compound & symmetry & case & method & remark & result & observed \\
\hline
Y$_{3}$CdAlS$_{7}$ & P6$_{3}$, #173 & +1.5% (0001) biaxial strain, out-of-plane dimension fixed & DFT-PBE & - & electron band mass 0.57 mₑ & - \\
cubic CsPbCl$_{3}$ & Pm$\bar{3}$m, #221 & (111)-plane biaxial strain: +1.6% & PET-OMat-S (machine-learned potential) & - & average volume per atom 38.1 Å^3/atom & unstrained CsPbCl3 (Pm-3m): volume 35.22 Å³/atom (diffraction) \\
beta-PbF$_{2}$ & - & (001)-plane biaxial strain: +1.2% & HSE06@PBE & - & calculated E$_{g}$ 5.68 eV & unstrained PbF2 (cubic, Fm-3m): band gap 5.0 eV \\
Eu$_{3}$Pd$_{4}$In$_{4}$ & I$\bar{4}$3m, #217 & - & DFT-PBEsol & - & DOS near E$_{F}$ (about ±0.4 eV) 1.477 states/eV per atom; spin polarisation of the electronic states near the Fermi level 64.08 %; highest spin magnetic moment among all atomic sites 6.597 μB & - \\
TiSiC$_{2}$ & P3m1, #156 & - & PET-OMat-S+D3(BJ) (machine-learned potential) & - & lowest zone-center optical phonon frequency (negative if imaginary) 52.13 cm-1 & - \\
Fe$_{2}$PtPdNi$_{8}$ & P2/m, #10 & (001)-plane biaxial strain: +3% & DFT-PBEsol & - & DOS near E$_{F}$ (about ±0.4 eV) 1.130 states/eV per atom; spin polarisation of the electronic states near the Fermi level -58.86 %; highest spin magnetic moment among all atomic sites 3.004 μB & - \\
MgMn$_{5}$Ir$_{2}$ & Amm2, #38 & - & MACE-MPA-0 (machine-learned potential) & without LO-TO splitting & top zone-centre optical mode 329 cm-1 & - \\
CuSnF$_{6}$ & R$\bar{3}$, #148 & [0001] axis strained by +2%, remaining dimensions unchanged & DFT-PBEsol & - & magnetization M 0.12 μ_B/atom & - \\
Y$_{2}$NF$_{2}$Br & P$\bar{6}$m2, #187 & - & DFT (LDA) & - & average volume per atom 16.8 Å^3/atom & - \\
FeIrNi2 & Pmm2 & +0.5% uniaxial strain along [010] & MACE-MPA-0 (machine-learned potential) & - & average volume per atom 12.2 Å^3/atom & - \\
PtPb$_{3}$Se$_{2}$Te$_{2}$ & Pm, #6 & - & SevenNet-0 (machine-learned potential) & - & Voigt–Reuss–Hill shear modulus 11.82 GPa; polycrystalline Young's modulus (Hill) 31.27 GPa; ν (Hill average) 0.323; speed of sound (longitudinal, polycrystalline) 2.334 km/s; aggregate shear-wave velocity V$_{S}$ 1.194 km/s; elastic Debye temperature θ$_{D}$ 127.1 K & - \\
Ba$_{2}$TiSnO$_{6}$ & Pmm2, #25 & (001)-plane biaxial strain: -1.5% & r2SCANh & - & calculated minimum direct band gap 3.937 eV & - \\
Nb$_{2}$MoRu$_{9}$ & P4/mmm, #123 & (110)-plane biaxial strain: -1.5% & DFT-r2SCAN & - & relative change in the (110) interplanar spacing 1.028 % & - \\
AlGa2P2As & I-4m2 & - & DFT-PBE & - & average volume per atom 21.9 Å^3/atom & - \\
ordered AlAs$_{0.5}$Sb$_{0.5}$ & P4/mmm, #123 & at 4 GPa & DFT-r2SCAN & - & average volume per atom 20.1 Å^3/atom & - \\
HfVTi$_{2}$O$_{8}$ & Cmm2, #35 & (100)-plane biaxial strain: -0.5% & DFT-PBEsol & - & highest spin magnetic moment among all atomic sites 0.878 μB; E$_{strain}$ 1.095 meV per atom; average in-plane stress (tensile positive) -2.900 GPa & - \\